Calculated properties

SrFe2As2 in I4/mmm was studied in PBE0, where its calculated minimum direct band gap equals 1.32 eV.
Within optB86b-vdW, pyrophanite (MnTiO3) is found to have a calculated minimum direct band gap of 1.36 eV.
Within revPBE, La3CuGeSe7 in P6_3, No. 173 is found to have a calculated minimum direct band gap of 1.28 eV. In experiments on it, the band gap is 2.0 eV (hexagonal, approximate value).
Within PBE0, LiCu3TiS4 in P-43m, No. 215 is found to have a calculated minimum direct band gap of 3.78 eV.
Sm2Ti2O5S2 in I4/mmm, No. 139 (with r2SCAN cell and atomic positions) was studied in TASK (remark: 4f levels left out), where its calculated minimum direct band gap equals 1.47 eV. In experiments on it, the band gap is 2.0 eV.
Within QSGW, antifluorite Na2Se in Fm-3m, No. 225 (geometry optimized at the r²SCAN+rVV10 level) is found to have a calculated minimum direct band gap of 5.11 eV.
BaV2O5(SeO3) in Pnma, No. 62 (with r2SCAN cell and atomic positions) was studied in PBE0, where its calculated minimum direct band gap equals 4.08 eV. In experiments on it, the band gap is 2.13 eV (powder, UV-vis diffuse reflectance).
Within r2SCANh, RbSc(SeO3)2 in P63mc (on the r2SCAN structure) is found to have a calculated minimum direct band gap of 5.63 eV. Experimentally, it has an optical gap of 4.9 eV (298 K, UV-vis diffuse reflectance).